| crystal | space group | system | experiment | method | remark | result |
|---|---|---|---|---|---|---|
| K2AgAuSe2 | C2/m | - | - | HSE | - | calculated band gap 2.69 eV |
| LiPd8 | I4/mmm | keeping the Pd8Cu lattice | - | AM05 | - | density of states within about 0.2 eV of the Fermi level 1.346 states/eV per atom |
| Cd2Zn4NiFe | P4/mmm | - | - | MACE-MPA-0 (machine-learned potential) | - | bulk modulus 97 GPa |
| WHfS2Se2 | Cm | - | - | SCAN+rVV10 | doubtful: it includes the strain energy of another functional's geometry | energy of formation -0.92 eV/atom |
| CsRbIrCl4Br2 | I-4m2 | +3.6% biaxial strain in the (001) plane, other dimensions held | - | optB88-vdW | doubtful: the smearing may have much effect on the result | density of states within about 0.2 eV of the Fermi level 1.253 states/eV per atom; largest spin moment on one atom 0.000 μB |
| Fe3Zn2Ge | R-3m | keeping the Mg2Fe3Ge lattice | - | PBEsol+DMFT | - | largest lasting moment of a d shell in the paramagnet 1.753 μB; largest instantaneous moment of a d shell 2.283 μB |
| MnLaSi2 | Cmcm | - | volume 18.86 Å³/atom (293 K, diffraction) | r²SCAN | doubtful: the cell isn't fully relaxed | volume 18.7 Å³/atom |
| MgScAlTe4 | I-4 | -0.5% uniaxial strain along [110] | - | r²SCAN | - | mean electron mass 0.57 m_e |
| Cu8RuCoPt4 | P2/m | - | - | MACE-MPA-0 (machine-learned potential) | without LO-TO splitting | top optical phonon 238 cm-1 |
| Zn2Rh4TiGe | I4mm | - | - | r²SCAN | - | density 10.10 g/cm³; mean distance to the nearest neighbour 2.581 Å; lattice constant a 5.987 Å; lattice constant c 12.16 Å |
| In2NiAu | P3m1 | - | - | LDA | - | density of states within about 0.2 eV of the Fermi level 0.489 states/eV per atom |
| 1T-VS2 | P-3m1 | -1.5% (10-10) biaxial strain | - | SCAN+rVV10 | - | density of states within about 0.2 eV of the Fermi level 0.701 states/eV per atom; mean Fermi velocity 3.284 10⁵ m/s |